Compound & Symmetry & Case & Method & Remark & Top optical phonon [cm⁻¹] & experiment \\
\hline
Li2HgCl4 & I-42m & at 0.5 GPa & r²SCAN & without LO-TO splitting & 365 & - \\
Ca2AsPS6 & R3 & (0001) in-plane biaxial strain of -1% & HSE06+D3 & without LO-TO splitting & 590 & - \\
WHfO4 & Imm2 & constrained to the WTiO4 lattice & r²SCAN & without LO-TO splitting & 993 & - \\
AgHSe & Aem2 & +1% biaxial strain in the (100) plane & r2SCAN+D3(BJ) & without LO-TO splitting & 2352 & - \\
zinc-blende cadmium monosulfide & F-43m & (111) in-plane biaxial strain of +3% & GGA-PBEsol & without LO-TO splitting & 223 & CdS (F-43m): highest zone-centre phonon 246 cm⁻¹ (film, 4.1 nm, 100 K, in situ resonant Raman) \\
TiPt2Se6 & P-3m1 & - & rVV10 & without LO-TO splitting & 264 & - \\
Sr2Mg2HfScPd4 & C222 & - & r²SCAN & without LO-TO splitting & 291 & - \\
L11 PtCu & R-3m & - & MACE-MPA-0 (machine-learned potential) & without LO-TO splitting & 220 & - \\
ordered Ga0.25Al0.75As & P3m1 & - & PET-OMAD-S (machine-learned potential) & without LO-TO splitting & 368 & - \\
Cd2Zn2S3Te & R3m & (0001) in-plane biaxial strain of -3% & SG4 & without LO-TO splitting & 336 & - \\
SiC (carborundum) & C2/m & uniaxial strain ∥ [100]: -1.2% & HSE & without LO-TO splitting & 995 & unstrained SiC (3C (zinc blende), F-43m): highest zone-centre phonon 797.5 cm⁻¹ (292 K, FTIR reflectance) \\
Li2ZnSiS4 & I-42m & - & PET-OMAD-S (machine-learned potential) & without LO-TO splitting & 524 & - \\